First-principles data

Sc2InYN4 (C2/m) by GW (G₀W₀@r2SCAN) -> calculated band gap 1.82 eV
Sr-Hf-Pt compound SrHfPt2 (P4/mmm, #123) by HSE06 -> bulk modulus 96 GPa
Nb2ZrSi2C5 (P3m1, #156) by SevenNet-0 (machine-learned potential) -> formation energy -0.07 eV per atom
Mg2Ge4Te3Se3 (Cm, #8) by r²SCAN -> mean electron effective mass 0.27 electron masses
ScInAl2N4 (scandium indium aluminum nitride) (R3m, #160), (0001) plane strained biaxially by +1.5%, remaining dimensions unchanged by GAM -> energy relative to the unstrained cell 6.344 meV/atom, mean in-plane stress, positive in tension 6.929 GPa
chalcopyrite silver indium ditelluride, P = 0.5 GPa by HISS -> calculated band gap 1.41 eV [expt.: AgInTe2 (I-42d) at ambient pressure: band gap = 1.03 eV]
Cd2Zn5Te7 (cadmium zinc telluride) (R3m, #160) by vdW-DF (remark: doubtful: it includes the strain energy of another functional's geometry) -> formation energy -0.41 eV per atom
MgPdF6 (magnesium palladium fluoride) (Fm-3m, #225) by r²SCAN -> volume 14.5 Å³ per atom [expt.: MgPdF6 (R-3): volume = 12.06 Å³/atom (diffraction)]
Cs2HgSnSe4 (cesium mercury tin selenide) (I-4, #82) by PBEsol -> volume 35.2 Å³ per atom
Mg2Cd3S4Te (R3m, #160) by PET-MAD-S 1.6 (machine-learned potential) (remark: without LO-TO splitting) -> highest zone-center phonon frequency 380 cm⁻¹
Ag-Zn compound Ag3Zn2 (C2/m, #12) by SG4 -> volume 15.5 Å³ per atom
Ir-Sn compound IrSn (Cmcm, #63) by HSE06 -> density of states within about 0.4 eV of the Fermi level 0.322 states/eV per atom, highest zone-centre vibration of the computed cell 205.7 cm⁻¹